{"compound": "Lu3MoO6(BO3)", "space_group": "P63", "method": "r2SCAN", "calculated bandgap [eV]": 2.60}
{"compound": "Mn2Fe5Cu", "space_group": "P4/mmm", "method": "r2SCAN", "calculated bandgap [eV]": 0.00}
{"compound": "NaSc2O3(OH)", "space_group": "P21/m", "method": "r2SCAN", "calculated bandgap [eV]": 4.66}
{"compound": "VRhPt", "space_group": "Cmcm", "method": "r2SCAN", "calculated bandgap [eV]": 0.00}
{"compound": "Cs2HgSiTe4", "space_group": "I-42m", "method": "HSE06", "calculated bandgap [eV]": 1.65}
{"compound": "RbAlTiO4", "space_group": "I-4", "method": "r2SCAN", "calculated bandgap [eV]": 5.04}
{"compound": "KBiSc2Se6", "space_group": "Cm", "method": "HSE06+D3", "calculated bandgap [eV]": 1.84}
{"compound": "Ti4Be3Si3", "space_group": "Pmmm", "method": "r2SCAN", "calculated bandgap [eV]": 0.00}
{"compound": "Sr3Co2FeO8", "space_group": "Pmc21", "method": "r2SCAN+U", "calculated bandgap [eV]": 0.14}
{"compound": "CaMg2P2", "space_group": "P-3m1", "method": "HSE06", "calculated bandgap [eV]": 2.09}
{"compound": "La3AcN2Te3", "space_group": "Cm", "method": "r2SCANh", "calculated bandgap [eV]": 1.71}
{"compound": "Na2GaAlTe4", "space_group": "I-42m", "method": "HSEsol", "calculated bandgap [eV]": 1.33}
{"compound": "Ta2MoO8", "space_group": "Cm", "method": "HSE06", "calculated bandgap [eV]": 2.51}
{"compound": "otavite (CdCO3)", "space_group": "R-3c", "method": "DD-RSH-CAM with spin-orbit coupling", "calculated bandgap [eV]": 6.83}
{"compound": "Li2MgSnSe4", "space_group": "I-42m", "method": "r2SCAN+rVV10", "calculated bandgap [eV]": 1.99, "measured": "Li2MgSnSe4 (orthorhombic): band gap 2.62 eV"}
{"compound": "Sr2SbBr", "space_group": "R-3m", "method": "r2SCAN+rVV10", "calculated bandgap [eV]": 1.32}
{"compound": "Lu2Cu(SO4)2(TeO3)2", "space_group": "P-1", "method": "r2SCAN", "calculated bandgap [eV]": 1.71}
{"compound": "ReO2 (rhenium(IV) oxide)", "space_group": "P21/c", "system": "no spin", "method": "r2SCAN", "calculated bandgap [eV]": 0.00}
{"compound": "Na2CaO2", "space_group": "Cc", "method": "DD-r2SCANH", "calculated bandgap [eV]": 5.64}
{"compound": "skutterudite cobalt triarsenide", "method": "HSE06", "calculated bandgap [eV]": 0.62, "measured": "band gap 0.25 eV (thermal gap, approximate)"}
{"compound": "CoMnF4", "space_group": "Pm", "method": "r2SCAN+U", "calculated bandgap [eV]": 3.50}
{"compound": "Sr2MnTeO6", "space_group": "Fm-3m", "method": "HSE06", "calculated bandgap [eV]": 2.37}
{"compound": "Ca2CuO3 (dicalcium cuprate)", "space_group": "Immm", "method": "HSE06+D3", "calculated bandgap [eV]": 3.27, "measured": "band gap 1.7 eV (electron spectroscopy)"}
{"compound": "NaLaTc2O6", "space_group": "R32", "method": "HSE06", "calculated bandgap [eV]": 2.63}